Calculated properties

crystal & symmetry & expt. & theory & bulk modulus [GPa] \\
\hline
ordered Sr0.5Ca0.5CuP & #164 & - & r2SCAN & 76 \\
ZrIrCu & Cmcm & - & r2SCAN & 186 \\
VCr4Ga & #12 & - & r2SCAN & 111 \\
Sr4Ta2O9 & P63/m & - & r2SCAN & 96 \\
Ba2AgIn & #11 & - & r2SCAN & 23 \\
Ba6Mg7H26 & Immm & - & r2SCAN & 40 \\
Sr7Re4O19 & #12 & - & r2SCAN & 116 \\
Zr5Sb3Se & #193 & - & r2SCAN & 118 \\
Ba3Fe2WO9 & P63mc & - & r²SCAN+U & 129 \\
ordered In0.5Ga0.5Te0.5Se0.5 & #156 & - & r²SCAN+rVV10 & 26 \\
Zr6CON2 & #146 & - & r2SCAN & 194 \\
SbS2 & #4 & - & r²SCAN+rVV10 & 20 \\
Sr3Ag2In4 & #12 & - & r2SCAN & 40 \\
SrAg3Zn2 & #63 & - & r2SCAN & 60 \\
Rh6IrCu & #123 & - & r2SCAN & 273 \\
Sr5Bi2O2 & #123 & - & r²SCAN+rVV10 & 48 \\
Cu3Ag & Pmmm & - & r2SCAN & 141 \\
LaPd3Al2 & P6/mmm & - & r2SCAN & 124 \\
FeTiO4 & #119 & - & r²SCAN+U & 167 \\
Ti3Ir3Ge2Si & #189 & - & r2SCAN & 220 \\
CuCo4GaS8 & #216 & - & r2SCAN & 120 \\
Nd3MnGaS7 & #173 & - & r2SCAN & 61 \\
SnO & Pbcm & SnO (P4/nmm): bulk modulus = 35 GPa (powder, energy-dispersive X-ray diffraction under pressure) & r²SCAN+rVV10 & 30 \\
Y2Ir3AuSi4 & #115 & - & r2SCAN & 174 \\
Rb2YbCdAs2 & #115 & - & r²SCAN+rVV10 & 28 \\
La2HfO5 & Pnma & - & r2SCAN & 123 \\
LaZn2GaGe & #129 & - & r2SCAN & 81 \\
Ti2RhIr & #65 & - & r2SCAN & 226 \\
NbVP & #62 & - & r2SCAN & 227 \\
bismuth iodide (BiI3) & #162 & BiI3 (trigonal BiI3-type (hR24), R-3): bulk modulus = 11.7 GPa (high-pressure powder XRD) & r²SCAN+rVV10 & 12 \\
AgTaO2(SeO3) & #57 & - & r2SCAN & 85 \\
bixbyite holmia & - & bulk modulus = 155 GPa (powder, equation of state) & r2SCAN & 159 \\